LiI [I4/mmm]
functional: LDA
remark: without LO-TO splitting
highest zone-center phonon: 268 cm⁻¹
experimental value: LiI (Fm-3m): highest zone-centre phonon 144 cm⁻¹ (film, far-infrared transmission)

ZrGeTe [P4/nmm], -2.4% uniaxial strain along [001]
functional: LDA
remark: without LO-TO splitting
highest zone-center phonon: 254 cm⁻¹

RuRhAl [P3m1]
functional: MACE-MPA-0 (machine-learned potential)
remark: without LO-TO splitting
highest zone-center phonon: 338 cm⁻¹

ordered Zn0.25Cd0.75Te [P-43m], -3.6% uniaxial strain along [110]
functional: MACE-MPA-0 (machine-learned potential)
remark: without LO-TO splitting
highest zone-center phonon: 155 cm⁻¹